DFT results

γ-CuBr (F-43m) (at 0.5 GPa) was studied in GW (G0W0 from PBE), where its calculated smallest valence-to-conduction band gap at the same k-point equals 1.321 eV. When CuBr (F-43m) at ambient pressure is measured, the band gap is 3.0 eV (approximate).
lead metaniobate (PbNb2O6) (P-31m) was studied in HSE03, where its calculated band-gap energy equals 2.85 eV.
Within GGA-PBEsol, stannite Cu2ZnGeS4 (I-42m) is found to have an isotropic shear modulus μ (Hill approximation) of 35.85 GPa, an E_VRH of 94.40 GPa, an elastic modulus C11 of 115.0 GPa, an elastic modulus C12 of 71.37 GPa and an elastic modulus C13 of 71.04 GPa.
delta-Al3Ni2 was studied in PET-MAD-S 1.6 (machine-learned potential), where its volume per atom equals 13.5 Å3/atom.
Within GGA-PBEsol, lanthanum oxyselenide (La2O2Se) (P-3m1) (+0.75% [0001] uniaxial strain) is found to have a length of lattice vector a of 4.037 Å, a c lattice constant of 7.147 Å, a D_calc of 6.400 g/cm^3, an average nearest-neighbour interatomic distance of 2.543 Å, a minimum first-shell distance around O of 2.401 Å and a longest O–neighbour distance in the first coordination sphere of 2.414 Å. Experiment gives unstrained La2O2Se (hexagonal La2O3 type, P-3m1) a = 4.07, c = 7.124 Å.
Within LDA, luzonite-type Ga0.75Al0.25As is found to have an effective mass of electrons of 0.05 m_e.
Within GGA-PBEsol, KYO2 (R-3m) is found to have an elastic modulus C33 of 144.8 GPa, an elastic modulus C44 of 36.17 GPa, a Poisson's ratio from the Hill-averaged bulk and shear moduli of 0.245, a polycrystalline longitudinal elastic wave velocity v_l of 6.159 km/s, an aggregate shear-wave velocity V_S of 3.579 km/s and a Debye characteristic temperature from elastic data of 471.8 K.
indium (In) (I4/mmm) (under an applied pressure of 0.5 GPa) was studied in r²SCAN, where its volume per atom equals 26.0 Å3/atom. When In (I4/mmm) at ambient pressure is measured, the volume is 25.49 Å³/atom (diffraction).
zinc silicon nitride (ZnSiN2) (P3m1) (biaxially strained by +2% in the (0001) plane) was studied in PBE+D3(BJ), where its volume per atom equals 10.9 Å3/atom.
Within GGA-PBE, Ru2RhAl3 (P-3m1) is found to have a volume per atom of 13.5 Å3/atom.
SrPb (P4/mmm) was studied in GGA-PBE (remark: doubtful: the cell and its end members may not have kept one structure), where its alloy formation energy referenced to the Fm-3m phases of strontium and lead equals -510.4 meV/atom.
Within PET-OMAD-S (machine-learned potential), SiGe7 (P-43m) is found to have a bulk modulus K of 67 GPa.